DFT results

We ran rev-vdW-DF2 on AlInS3 (R3m) (+0.75% biaxial strain parallel to (0001)) and found that its V/N is 22.3 A^3/atom.

When GeNb4Sn3Zr4 (Amm2) is calculated with PBEsol, the V/N is 20.0 A^3/atom.

We ran MACE-MPA-0 (machine-learned potential) on C4SiTa2W (P3m1) (-1.6% biaxial strain parallel to (0001)) and found that its V/N is 12.6 A^3/atom.

When AgGa3As2Se2 (P-4m2) (-1.2% biaxial strain in the (110) plane) is calculated with HSE06, the V/N is 23.8 A^3/atom.

When Ag2CdSeSnTe3 (Cm) is calculated with PBEsol, the V/N is 31.3 A^3/atom.

We ran PBEsol on NbRu2Al (Fm-3m) (+0.5% uniaxial strain along [111]) and found that its V/N is 14.4 A^3/atom. As measured, unstrained NbRu2Al (Fm-3m) has a volume of 14.43 Å³/atom (diffraction).

We ran r²SCAN+D3(BJ) on ordered AuBr1.5Cl0.5 (Pm) (under 8 GPa) and found that its V/N is 21.3 A^3/atom.

We ran r2SCAN on Br6FeIn (P-1) and found that its V/N is 27.8 A^3/atom.

When Al5CuRh2 (Pm) is calculated with BEEF-vdW, the V/N is 14.4 A^3/atom.

We ran HSE06 on ordered CdSe0.6Te0.4 (Imm2) and found that its V/N is 31.4 A^3/atom.

When Hf2NSi (P63/mmc) is calculated with BEEF-vdW, the V/N is 14.9 A^3/atom.

We ran r2SCAN on La3OP2 (Immm) and found that its V/N is 24.1 A^3/atom.

When CrB-type CoY is calculated with SevenNet-l3i5 (machine-learned potential), the V/N is 20.2 A^3/atom.

We ran r2SCAN on Ge2Si3Sn (Imm2) and found that its V/N is 23.2 A^3/atom.

We ran r2SCAN on Bi2CdGe (I-42d) and found that its V/N is 34.8 A^3/atom.

When AgNaSe4Y2 (P2/m) (uniaxially strained by -1% along [010]) is calculated with SevenNet-l3i5 (machine-learned potential), the V/N is 25.2 A^3/atom.